Computed values

| formula | space group | case | measured | method | result |
|---|---|---|---|---|---|
| rhombohedral LaBiAl2O6 | R32 | (0001) biaxial strain, ε∥ = +1.5%, ε⊥ = 0 | - | CHGNet 0.3.0+D3(BJ) (machine-learned potential) | energy relative to the unstrained cell 6.558 meV/atom; mean in-plane stress, positive in tension 6.382 GPa |
| LaYGa2O6 | P4/mmm | - | - | r2SCAN | mean electron mass 0.55 m_e |
| orthorhombic WTiO4 | Cmmm | under biaxial strain of +0.75% in the (001) plane | - | PBE | volume 11.2 Å³/atom |
| CdCl2-type CoCl2 | R-3m | -1.6% uniaxial strain along [11-20] | - | vdW-DF-C09 | lowest optical phonon at the zone centre (negative if imaginary) 166.4 cm⁻¹ |
| PbSnO3 | P4mm | - | PbSnO3 (Fd-3m): band gap 2.8 eV (powder, UV-vis diffuse reflectance) | HSEsol | calculated band gap 2.42 eV |
| monoclinic CaZn3O4 | Pm | - | - | MACE-MPA-0 (machine-learned potential) | lowest optical phonon at the zone centre (negative if imaginary) 81.36 cm⁻¹ |
| cubic BaTaO3 | Pm-3m | under biaxial strain of +1.5% in the (111) plane | - | PBE | lattice constant a 4.142 Å; density 8.563 g/cm³; mean distance to the nearest neighbour 2.237 Å; shortest distance from Ba to its first shell of neighbours 2.901 Å; longest distance from Ba to its first shell of neighbours 2.957 Å; strain normal to the (111) plane -1.415 % |
| orthorhombic Pb3HfNb2O9 | Cmmm | under biaxial strain of +1% in the (001) plane | - | r2SCAN | calculated band gap 0.00 eV |
| LaPdFeGe2 | F222 | -1.6% biaxial strain in the (001) plane | - | PBEsol | net moment 0.00 μB/atom |
| orthorhombic Pt2GeSi | Pmc21 | +0.75% [100]/[001] shear strain | - | MACE-MPA-0 (machine-learned potential) | energy relative to the unstrained cell 0.130 meV/atom; shear stress 0.344 GPa |
| monoclinic Ti2ZrMoSi4 | Pm | -3% [001] uniaxial strain, lateral dimensions fixed | - | PW91 | calculated band gap 0.00 eV |
| cubic Zn3Sb2 | Pn-3m | at a pressure of 1.5 GPa | - | r2SCAN | volume 24.1 Å³/atom |